DFT results

With PBE, we obtain for Co2PtNi (Cmmm) a V/N of 12 A^3/atom.

Calculations on V2AlO4 (I41/amd) (biaxial ε∥ = -0.5%, (001) plane) with PBE yield a V/N of 10 A^3/atom. Experimentally, unstrained V2AlO4 (Fd-3m) has a volume of 9.82 Å³/atom (diffraction).

With PBE, we obtain for HfTi3O8 (C2/m) a V/N of 11 A^3/atom.

With PBE, we obtain for Pt2Mo-type VNi2 (Immm) (at 3 GPa) a V/N of 11 A^3/atom. Measurements on VNi2 (Immm) at ambient pressure find a volume of 11.57 Å³/atom (diffraction).

With PET-MAD-S 1.6 (machine-learned potential), we obtain for Cd5S4Se (Imm2) (uniaxial strain ε = +2.4% along [001]) a V/N of 26 A^3/atom.

With r2SCAN, we obtain for Th3Tl5 (Cmcm) (biaxial ε∥ = +0.5%, (001) plane) a V/N of 29 A^3/atom.

With PBEsol, we obtain for CuPt-ordered Ga2PAs (R3m) (biaxial ε∥ = +0.75%, (11-20) plane) a V/N of 22 A^3/atom.

With rev-vdW-DF2, we obtain for Ge2SbAsTe5 (P3m1) (biaxial ε∥ = -0.8%, (0001) plane) a V/N of 29 A^3/atom.

Calculations on Ti2AlN (P63/mmc) with PET-MAD-S 1.6 (machine-learned potential) yield a V/N of 13 A^3/atom.

Calculations on MgCd2ZnS4 (P3m1) with PBEsol yield a V/N of 23 A^3/atom.

Calculations on NaCuTe (P4/nmm) with PBE+SOC yield a V/N of 23 A^3/atom. Experimentally, it has a volume of 22.73 Å³/atom (diffraction).

With MACE-MPA-0 (machine-learned potential), we obtain for AuCuSn2 (P-3m1) a V/N of 22 A^3/atom.

Calculations on MgLa2VO6 (R-3) with PBE+U yield a V/N of 12 A^3/atom.

Calculations on hexagonal LiZnSb with PET-OMAD-S (machine-learned potential) yield a V/N of 20 A^3/atom.

Calculations on Mo4HgPb (C2/m) (at 12 GPa) with vdW-DF-C09 yield a V/N of 16 A^3/atom.

Calculations on AuInSn2 (P-3m1) with PET-MAD-S 1.6 (machine-learned potential) yield a V/N of 26 A^3/atom.

Calculations on Mo3TlTe3 (P63/m) (uniaxial strain ε = +0.75% along [11-20]) with PBEsol yield a V/N of 25 A^3/atom. Experimentally, unstrained Mo3TlTe3 (P63/m) has a volume of 25.20 Å³/atom (diffraction).

Calculations on BaCl2 (Pnma) with PBEsol yield a V/N of 28 A^3/atom. In the lab, it shows a volume of 29.24 Å³/atom (diffraction).

Calculations on Ta2W3 (Fmmm) (-1% uniaxial strain along [100]) with EAM (force field) yield a V/N of 17 A^3/atom.

Calculations on LiPdO6Cl (P312) with PBE yield a V/N of 11 A^3/atom.

Calculations on Sb3AsSe3 (R3m) with PET-OMAD-S+D3(BJ) (machine-learned potential) yield a V/N of 26 A^3/atom.

Calculations on PtPd2NiSi4 (Pm) (biaxial ε∥ = -1.5%, (001) plane) with PBE yield a V/N of 14 A^3/atom.

With PET-MAD-S 1.6 (machine-learned potential), we obtain for CsLi2Cl3 (Cmcm) a V/N of 27 A^3/atom.

Calculations on B2 RuGa with PW91 yield a V/N of 14 A^3/atom. In experiments on it, the volume is 13.64 Å³/atom (diffraction).

Calculations on SrZrO3 (Pnma) with PBEsol yield a V/N of 14 A^3/atom. Measurements on SrZrO3 (Pnma) find a volume of 13.79 Å³/atom (diffraction).

Calculations on SnGe2SiO8 (Pmmm) with r2SCAN yield a V/N of 10 A^3/atom.

Calculations on MnSn (P4/mmm) with PET-OMat-S (machine-learned potential) yield a V/N of 19 A^3/atom.

With vdW-DF-cx, we obtain for Mo2S3Se (P3m1) a V/N of 18 A^3/atom.

Calculations on TaAl (R-3m) with PBE yield a V/N of 17 A^3/atom.

With vdW-DF2, we obtain for FeAlF5 (Immm) (uniaxial strain ε = +1.5% along [010]) a V/N of 13 A^3/atom. Experimentally, unstrained FeAlF5 (Immm) has a volume of 11.71 Å³/atom (diffraction).

Calculations on Zn2C (Fm-3m) with AM05 yield a V/N of 11 A^3/atom.

Calculations on TiGeC2 (P63mc) (biaxial ε∥ = -0.8%, (0001) plane) with PET-OMat-S+D3(BJ) (machine-learned potential) yield a V/N of 12 A^3/atom.